Computed values

Within r²SCAN, triclinic Cs2TeBrClF4 [P-1] is found to have a ΔH_f of -2.2 eV per atom.
tetragonal CuTcO4 [I41/a] was studied in r²SCAN, where its ΔH_f equals -1.2 eV per atom.
tetragonal Fe2PdAu [P4mm] was studied in r²SCAN, where its ΔH_f equals 0.0 eV per atom.
D0a NbPt3 was studied in r²SCAN, where its ΔH_f equals -0.7 eV per atom.
Within r²SCAN, tetragonal CsRhCuAs2 [I-4m2] is found to have a ΔH_f of -0.4 eV per atom.
trigonal Zr12Au4C9Bi6 [P-3] was studied in r²SCAN, where its ΔH_f equals -0.7 eV per atom.
tetragonal AgMg2InS4 [I-42m] was studied in r2SCAN+rVV10, where its ΔH_f equals -1.1 eV per atom.
Within HSE, LaAc3O3(O2)3 [C2/m] (no spin) is found to have a ΔH_f of -2.6 eV per atom.
AlB2-type NbB2 [P6/mmm] was studied in r²SCAN, where its ΔH_f equals -0.8 eV per atom. In experiments on it, the formation enthalpy is -251 kJ/mol.
fluorite-type CoSi2 was studied in GGA-PBEsol, where its ΔH_f equals -0.6 eV per atom. Experiment gives CoSi2 (Fm-3m) a formation enthalpy of -23.6 kcal/mol (CaF2 type, 298 K).
tetragonal LuSiO3 [P41212] was studied in r²SCAN, where its ΔH_f equals -3.2 eV per atom.
Ba6Mg19Al4 [Immm] was studied in r²SCAN, where its ΔH_f equals -0.1 eV per atom.
cubic SrHfF6 [Fm-3m] was studied in r²SCAN, where its ΔH_f equals -4.1 eV per atom.
Within r2SCAN+rVV10, monoclinic CrTc9As19Te [Pm] is found to have a ΔH_f of -0.2 eV per atom.
LiNbO3-type PbNiO3 was studied in r2SCAN+U, where its ΔH_f equals -1.1 eV per atom.
monoclinic BaLaH3O [P21/m] was studied in r2SCAN+rVV10, where its ΔH_f equals -1.5 eV per atom.
Ca4Rh7As6 [Im-3m] was studied in r²SCAN, where its ΔH_f equals -0.9 eV per atom.
triclinic Ca15Ge9O32 [P1] was studied in r²SCAN, where its ΔH_f equals -2.7 eV per atom.
orthorhombic Li2CuPO4 [Cmcm] was studied in HSE, where its ΔH_f equals -2.1 eV per atom.
Within r2SCAN+rVV10, rhombohedral NaSn2As2 [R-3m] is found to have a ΔH_f of -0.3 eV per atom.
monoclinic InSn4Bi [C2/m] was studied in r²SCAN, where its ΔH_f equals 0.2 eV per atom.
Within r²SCAN, NbGe2 [Cccm] is found to have a ΔH_f of -0.2 eV per atom. Experiment gives NbGe2 (hexagonal, P6222) a formation enthalpy of -87.1 kJ/mol, or -0.301 eV/atom (298 K, derived from disproportionation temperature and thermodynamic data).
Ca2VO3 [P-3m1] was studied in HSE, where its ΔH_f equals -2.8 eV per atom.
Within r2SCAN+rVV10, trigonal TlCrReO8 [P-3] is found to have a ΔH_f of -1.5 eV per atom.
Within r²SCAN, monoclinic Ba2CBi [Cc] is found to have a ΔH_f of -0.8 eV per atom.
monoclinic In23RuAs7Te24Se [Cm] was studied in r2SCAN+rVV10, where its ΔH_f equals -0.4 eV per atom.
tetragonal Ra8SnO6 [I4/mmm] was studied in r²SCAN, where its ΔH_f equals -2.1 eV per atom.
Ta8Pt2C7 [P-3m1] was studied in GGA-PBEsol, where its ΔH_f equals -0.6 eV per atom.
Within r2SCAN+rVV10, trigonal GaGeSi4Se [P-3m1] is found to have a ΔH_f of -0.2 eV per atom.
Within HSEsol, triclinic Zn15InGe15BiSb32 [P1] is found to have a ΔH_f of 0.0 eV per atom.
monoclinic In2Al2SbAs3 [C2] was studied in r2SCAN+rVV10, where its ΔH_f equals -0.4 eV per atom.
triclinic LuTe3 [P-1] was studied in r2SCAN+D4, where its ΔH_f equals -0.9 eV per atom.